Formula & Space group & System & Method & Remark & Result & experimental value \\
\hline
CuCNS & P6$_3$mc, No. 186 & Ge at the N position, substituted fraction x = 1/8 & GGA-PBEsol & - & theoretical largest spacing between adjacent energy levels near the Fermi level 1.376 eV; theoretical E$_{gap}$ (HOMO-LUMO) 0.000 eV & undoped CuCNS (P63mc): band gap = 3.6 eV \\
BaV$_2$P$_4$O$_{14}$ & P$\bar{1}$, No. 2 & Cl at the O position (site 5 of 7), substituted fraction x = 1/28 & r2SCANh & - & theoretical largest spacing between adjacent energy levels near the Fermi level 1.165 eV; theoretical E$_{gap}$ (HOMO-LUMO) 0.299 eV; total spin magnetic moment of the cell 9 μB; max. atomic spin moment m$_s$ 1.979 μB & - \\
InS (indium monosulfide) & Pnnm, No. 58 & Ti at the In position, 25% Ti substitution & HSE06 hybrid DFT & doubtful & theoretical largest spacing between adjacent energy levels near the Fermi level 0.889 eV & undoped InS (orthorhombic, Pnnm): band gap = 2.07 eV (4.2 K) \\
K$_5$F$_4$Cl & R$\bar{3}$m, No. 166 & neutral vacancy on the F sublattice (site 1 of 2), 40-atom simulation cell & HSE06 hybrid DFT & - & theoretical largest spacing between adjacent energy levels near the Fermi level 4.161 eV; theoretical E$_{gap}$ (HOMO-LUMO) 0.951 eV; total spin magnetic moment of the cell 1 μB; max. atomic spin moment m$_s$ 0.021 μB & - \\